Compound & Symmetry & System & experiment & Functional & Remark & Volume per atom [A^3/atom] \\
\hline
ordered Mg$_{0.25}$Cd$_{0.25}$Zn$_{0.5}$O & Amm2, no. 38 & +1% uniaxial strain along [100] & - & DFT-PBE & - & 14.0 \\
Sn$_{2}$Ge$_{3}$Si$_{7}$ & Cm, no. 8 & - & - & DFT-PBEsol & - & 22.6 \\
cuprite red copper oxide & - & - & volume = 12.97 Å³/atom (diffraction) & DFT-PBEsol & - & 12.6 \\
molysite (iron trichloride) & R$\bar{3}$, no. 148 & +1% uniaxial strain along [11-20] & unstrained FeCl3 (R-3): volume = 23.12 Å³/atom (diffraction) & rVV10 & not the ground state & 23.3 \\
ordered Ba$_{0.5}$Sr$_{0.5}$P$_{2}$O$_{6}$ & P2/m, no. 10 & - & - & DFT-PBEsol & - & 11.4 \\
CsSb$_{2}$Se$_{4}$ & P$\bar{1}$, no. 2 & - & - & MACE-MPA-0+D3(BJ) (machine-learned potential) & - & 30.6 \\
Zn$_{2}$InSc$_{3}$O$_{8}$ & R$\bar{3}$m, no. 166 & - & - & DFT (LDA) & - & 11.7 \\
ZrSi$_{5}$N$_{8}$ & R$\bar{3}$m, no. 166 & - & - & DFT-PBEsol & - & 9.2 \\
NbMo & R$\bar{3}$m, no. 166 & - & - & DFT-PBEsol & - & 16.7 \\
Zr$_{6}$BSnSi & P$\bar{6}$, no. 174 & - & - & PET-OMat-S (machine-learned potential) & - & 19.8 \\
TiOsSb & P31m, no. 157 & - & - & DFT-PBEsol & - & 17.8 \\
CaZn3O4 & Amm2 & - & - & MACE-MPA-0+D3(BJ) (machine-learned potential) & - & 13.9 \\
RbZn2AsSe & I-4m2 & - & - & DFT-PBEsol & - & 27.6 \\
SnCO$_{4}$ & C2/m, no. 12 & - & - & DFT-PBEsol & - & 13.2 \\
K$_{2}$CuAs & Cmcm, no. 63 & at 3 GPa & - & DFT-PBEsol & - & 24.4 \\
Cd$_{2}$SnMgO$_{4}$ & P4mm, no. 99 & at 7.5 GPa & - & DFT-PBE & - & 13.4 \\